Task: estimate the HSEsol result for Zn$_{12}$Mg$_5$SrN$_{12}$ (#162).
Answer: net magnetic moment μ 0.00 μB/atom

Task: estimate the DFT-r2SCAN result for MnP-type PtGe.
Answer: heat of formation -0.48 eV atom⁻¹
In experiments on it, the formation enthalpy is -90.79 kJ/mol (direct synthesis calorimetry).